Calculated properties

crystal, symmetry, case, method, remark, result, expt.
L12 Pd3Sn, Pm-3m, +3.6% biaxial strain in the (001) plane, DFT-r2SCAN, -, lowest optical phonon at the zone centre (negative if imaginary) 73.37 cm⁻¹, -
Cu8SnSi, P4/m, -, RPA@r2SCAN, -, energy of mixing from Cu4Si and Cu4Sn in the I4/m structure 2.542 meV/atom, -
Ni2CuAl, I4/mmm, (001)-plane biaxial strain: -0.5%, DFT-r2SCAN, -, volume 11.2 Å³ per atom, -
BeZnS2, Cm, -, DFT-PBEsol, -, elastic Debye temperature 479.3 K, -
Sr3CdC4N8, R-3m, -, DFT-PBEsol, -, bulk modulus 68 GPa, -
Ga3Al2BAs6, P3m1, "+1.6% biaxial strain in the (0001) plane, other dimensions held", DFT (LDA), -, "energy relative to the unstrained cell 6.245 meV/atom; mean in-plane stress, positive in tension 2.908 GPa", -
NaGaSnS4, I-4, -, vdW-DF-cx, doubtful: it includes the strain energy of another functional's geometry, formation energy -0.78 eV per atom, -
SrYAgSe3, Cmcm, -, DFT-r2SCAN, -, density 5.595 g/cm³; mean distance to the nearest neighbour 2.743 Å; lattice constant a 4.182 Å; lattice constant b 13.82 Å; lattice constant c 10.71 Å; mean distance from the Y site to its 6 nearest neighbours 2.923 Å, -
Y2Ir2Zn, Immm, -, OFR2, -, density of states within about 0.2 eV of the Fermi level 0.491 states/eV per atom, -
Mo3Co2Ni, P-6m2, in the Mo3Ru2Ni lattice, WC, -, density of states within about 0.2 eV of the Fermi level 1.101 states/eV per atom; spin polarisation near the Fermi level -10.38 %; largest spin moment on one atom 0.729 μB, -
TiV2N, P4/nmm, -, HISS, -, density of states within about 0.2 eV of the Fermi level 0.502 states/eV per atom, -
Cu2SiS3, Cmc21, (001)-plane biaxial strain: -1%, DFT-HSE06, -, "theoretical smallest direct gap 2.657 eV; energy relative to the unstrained cell 1.770 meV/atom; mean in-plane stress, positive in tension -1.614 GPa", unstrained Cu2SiS3 (Cc): band gap = 2.56 eV (powder)